cubic BaSnO3 (Pm-3m); r2SCAN+rVV10; V/N 14.0 A^3/atom [experiment: volume = 13.87 Å³/atom (diffraction)]